First-principles data

Compound, Symmetry, System, Theory, Remark, Result, experimental value
CdFrCl₃, "Pm-3m, #221", "neutral Fr-site vacancy, 40-site supercell", r²SCAN, -, maximum local spin moment 0.038 μ_B, -
LuGdO₃, "Pnma, #62", -, r²SCAN, -, maximum local spin moment 6.755 μ_B, -
KLiMnCl6, P312, "(11-20) surface, 12.5 Å film", EV93, -, maximum local spin moment 2.970 μ_B, -
RuCs₂F₂I₃Br, "Fmm2, #42", -, optB88-vdW, -, maximum local spin moment 1.486 μ_B, -
MnCuBr₆, "C2/m, #12", -, HSE, -, maximum local spin moment 3.616 μ_B, -
Fe₃Sr₂O₃Se₂, "Pbam, #55", -, HSE, -, maximum local spin moment 3.494 μ_B, "ordered moment = 3.3 μB (for Fe, 2 K, neutron powder diffraction)"
V₄MgS₈, "F-43m, #216", "(001) surface, slab thickness = 14.6 Å", HLE16, -, maximum local spin moment 2.292 μ_B, -
CoCNO₂H₅Cl₂, "C2/c, #15", -, LDA, -, maximum local spin moment 2.446 μ_B, -
Sr₂OTe, "P4/nmm, #129", "substitutional P impurity at the Te site, 1/8 substitution", r²SCAN, "doubtful: differences from other cells or methods may come from unequal k-meshes, smearings or other settings", maximum local spin moment 0.672 μ_B, -
InGaCrAlO6, R3, -, DD-RSH-CAM, -, maximum local spin moment 2.644 μ_B, -
PuO2, Fm-3m, -, PBEsol+SOC, -, maximum local spin moment 3.842 μ_B; maximum magnitude of the site-projected orbital moment 2.396 μ_B, -
MnSc₂MgO₆, "R-3, #148", "(11-20) surface, slab thickness = 5.3 Å", HSEsol, -, maximum local spin moment 2.645 μ_B, -
K2MnCl4Br2, I4/mmm, "(101) surface, 5.7 Å film", vdW-DF-C09, -, maximum local spin moment 2.954 μ_B, -
FeLiCs₂Cl₆, "Fm-3m, #225", -, r²SCAN+rVV10, not the ground state, maximum local spin moment 4.069 μ_B, -
NiSe₂O₅, "C2/c, #15", -, r²SCAN+rVV10, -, maximum local spin moment 1.699 μ_B, -
CoB₂O₄, "C2/c, #15", -, optB88-vdW, not the ground state, maximum local spin moment 2.585 μ_B, -
Si₂₀C₁₉Br, "P3m1, #156", -, mBEEF, doubtful, maximum local spin moment 0.023 μ_B, -
MnAgNaTe₂, "P3m1, #156", -, GGA-PBEsol, not the ground state, maximum local spin moment 4.311 μ_B, -
MnCaF₅, "C2/c, #15", -, r²SCAN+rVV10, not the ground state, maximum local spin moment 3.404 μ_B, -
In₂PBi, "I-42d, #122", "substitutional Sn impurity at the Bi site, 1/8 substitution", sX-LDA, -, maximum local spin moment 0.083 μ_B, -
MnCs₂Se₂, "Ibam, #72", -, r²SCAN+rVV10, not the ground state, maximum local spin moment 4.450 μ_B, -
NpO, Fm-3m, -, r²SCAN, -, maximum local spin moment 3.087 μ_B, -
Co₂TeO₃Cl₂, "P2₁/m, #11", "two-dimensional (2D) nanosheet, 2-layer slab", rVV10, -, maximum local spin moment 2.469 μ_B, -
ReK₃C₄N₄O₂, "P-1, #2", "neutral O-site vacancy, 28-site supercell", GGA-PBEsol, doubtful: the result may have an error that comes from the set-up or the analysis, maximum local spin moment 0.401 μ_B, -